Calculated properties

## ordered Mg$_{0.5}$Zn$_{0.5}$O [R3m, no. 160], under biaxial strain of +0.75% in the (0001) plane
PBE+D3 results
elastic strain energy: 0.912 meV atom⁻¹
mean in-plane stress σ$_∥$ (positive = tensile): 1.799 GPa

## B2NP [P-4m2], +0.5% uniaxial strain along [001]
LDA results
elastic strain energy: 0.323 meV atom⁻¹
uniaxial stress σ (positive in tension): 2.419 GPa

## CTaTi [P3m1, no. 156]
BLYP+SOC results
theoretical band-gap energy: 0.00 eV

## Al$_2$Ti$_3$W$_3$ [R32, no. 155]
PBEsol results
mean density of states in a window of roughly ±0.2 eV centred on E$_F$: 1.116 states/eV per atom
Hill-averaged shear modulus G$_H$: 69.31 GPa
E$_{VRH}$: 184.6 GPa
C11: 271.5 GPa
C12: 133.8 GPa
C13: 139.5 GPa

## ZnO [F-43m], -1% biaxial strain in the (001) plane
Tersoff (force field) results
average volume per atom: 11.7 Å³ per atom
experiment: unstrained ZnO (P63mc): volume = 11.80 Å³/atom (diffraction)

## ordered YSc$_{0.5}$In$_{0.5}$N$_2$ [P4mm, no. 99]
GW (G₀W₀@PBE) results
theoretical min. direct gap: 0.956 eV

## Mo$_2$W [I4/mmm, no. 139]
PET-MAD-S 1.6 (machine-learned potential) results
average volume per atom: 15.9 Å³ per atom

## NbFeAs [F-43m]
LDA results
C44: 101.9 GPa
Voigt-Reuss-Hill Poisson ratio ν$_{VRH}$: 0.289
polycrystalline longitudinal sound velocity: 6.523 km/s
polycrystalline shear wave velocity: 3.551 km/s
Debye temperature Θ$_D$ from the average sound velocity: 482.8 K